Experimentally, Cs2AgBiCl6 (Fm-3m) has a volume of 31.43 Å³/atom (293 K, diffraction). Cs2AgBiCl6 double perovskite in Fm-3m was studied in r2SCAN meta-GGA, where its V/N equals 31.6 Å³/atom.

Within DFT-LDA, marcasite FeS2 in Pnnm (at 10 GPa) (remark: doubtful) is found to have an electron effective mass m* of 1.41 mₑ.

Experimentally, unstrained NiS (P63/mmc) has a volume of 13.71 Å³/atom (300 K, diffraction). α-nickel monosulfide in P6_3/mmc (-0.8% uniaxial strain parallel to [1-100]) was studied in GGA-PBEsol, where its V/N equals 12.7 Å³/atom.

Within GLLB-SC, ordered Mg0.5Zn0.5F2 in I4_1md (remark: doubtful) is found to have a hole effective mass (harmonic mean over directions) of 2.952 mₑ.